Computed values

ordered Ge₀.₅Sn₀.₅S₀.₅Se₀.₅ (No. 160), (0001)-plane biaxial strain: +1%; DFT-PBEsol; unit-cell parameter a: 4.016 Å; lattice parameter c: 19.67 Å; volumetric mass density: 5.484 g/cc; ⟨d_NN⟩: 2.742 Å; minimum first-shell coordination distance d_min of Ge: 2.720 Å; largest Ge–ligand distance in the first coordination shell: 2.836 Å
LuFeB₃C (No. 55); DFT-PBE; enthalpy of formation: -0.47 eV per atom
CrTaSe₄, 2D slab, +0.8% uniaxial strain along the shortest lattice vector; DFT-PBEsol; unit-cell parameter a: 3.473 Å; b: 5.856 Å; ⟨d_NN⟩: 2.497 Å; distance between the outermost atomic planes: 3.204 Å; minimum first-shell coordination distance d_min of Ta: 2.550 Å; largest Ta–ligand distance in the first coordination shell: 2.577 Å
zinc blende indium antimonide; DFT-r2SCAN (remark: doubtful: the gap is so narrow that the bands may be crossed or inverted); calculated E_g (direct): 0.069 eV [observed: band gap 0.23 eV (zinc blende, literature experimental data extrapolated to 0 K)]
α-Zr (P63/mmc), -0.5% uniaxial strain along [0001]; PET-OMAD-S (machine-learned potential) (remark: without LO-TO splitting); maximum zone-center phonon frequency (no LO-TO splitting): 166 1/cm
ZrSiO4 (I41md); DFT-PBEsol; V/N: 10.3 Å3/atom [observed: ZrSiO4 (I41/amd): volume 10.94 Å³/atom (diffraction)]
2H-copper indium oxide (No. 194), (0001)-plane biaxial strain: -1%; PET-OMAD-S (machine-learned potential); V/N: 13.5 Å3/atom [observed: unstrained CuInO2 (R-3m): volume 13.60 Å³/atom (diffraction)]
CuZr (No. 166); DFT (LDA) (remark: doubtful: it includes the strain energy of another functional's geometry); enthalpy of formation: 0.20 eV per atom
FeCoNi (No. 25); SevenNet-l3i5 (machine-learned potential); B_0: 153 GPa [observed: FeCoNi (alloy, Fm-3m): bulk modulus 177 GPa (from single-crystal sound velocities)]
MgSiO₃ (magnesium metasilicate) (No. 8), P = 5 GPa; MACE-MPA-0 (machine-learned potential); V/N: 9.7 Å3/atom [observed: MgSiO3 (Pbca) at ambient pressure: volume 10.39 Å³/atom (diffraction)]
Pb₃ZnTaP₄ (No. 215), P = 8 GPa; DFT-PBEsol; DOS within ~0.2 eV of E_F: 0.483 states/eV per atom
Sr2ZrSnO6 (I4/m); DFT-PBE; V/N: 14.0 Å3/atom
LaScO₃ (lanthanum scandate) (No. 12), (100)-plane biaxial strain: -0.5%; DFT-r2SCAN; unit-cell parameter a: 13.63 Å; b: 3.872 Å; lattice parameter c: 6.158 Å; volumetric mass density: 4.748 g/cc; ⟨d_NN⟩: 2.107 Å; minimum first-shell coordination distance d_min of Sc: 1.994 Å [observed: unstrained LaScO3 (perovskite, Pnma): density 5.786 g/cm³ (from unit-cell volume)]
Na₃NbO₈ (No. 121); DFT-PBEsol; frequency of the lowest Γ-point optical mode (negative values denote imaginary frequencies): -58.48 1/cm; average electronic part of the relative permittivity: 2.908; direction-averaged n(0): 1.705; birefringence (n_e − n_o): 0.048
Nb₃V₃As₂ (No. 155), uniaxial [112̄0] strain of +1.6%; DFT (LDA) (remark: doubtful); DOS within ~0.2 eV of E_F: 0.538 states/eV per atom
ordered CdSn₀.₅Ge₀.₅O₃ (No. 146); DFT-PBE; volumetric mass density: 7.163 g/cc; ⟨d_NN⟩: 2.014 Å; unit-cell parameter a: 5.483 Å; lattice parameter c: 13.68 Å; average nearest-neighbor distance at the 3-coordinate Cd site: 2.224 Å
GaBN₂ (No. 25); PBE0@PBE; calculated electronic band gap: 4.11 eV
SiGe (Imm2), -1% biaxial strain in the (001) plane; SevenNet-0 (machine-learned potential); frequency of the lowest Γ-point optical mode (negative values denote imaginary frequencies): 70.16 1/cm
TaW (No. 65); DFT (LDA); DOS within ~0.2 eV of E_F: 0.661 states/eV per atom; mean magnitude of the group velocity on the Fermi surface: 7.113 10⁵ m/s
ordered SnS₀.₂₅Se₀.₅Te₀.₂₅ (No. 47), +4.5% [001]/[010] shear strain; DFT-PBEsol; E(ε) − E(0): 2.461 meV per atom; shear stress: 0.652 GPa
FeBi2SnO6 (R3); SevenNet-0 (machine-learned potential); modulus of rigidity (Hill average): 28.82 GPa; Young's modulus (Voigt–Reuss–Hill average): 77.44 GPa; elastic constant C11: 152.9 GPa; elastic constant C12: 100.2 GPa; elastic constant C13: 46.56 GPa; elastic constant C33: 96.84 GPa
KLaHf2O6 (Amm2); DFT-PBEsol (remark: doubtful); V/N: 13.8 Å3/atom
AlB3N3P (Pmm2); PET-OMat-S+D3(BJ) (machine-learned potential); V/N: 11.6 Å3/atom
Sn₃STe₂ (No. 139), lattice fixed to that of Ge₃STe₂; DFT-r2SCAN; calculated electronic band gap: 0.00 eV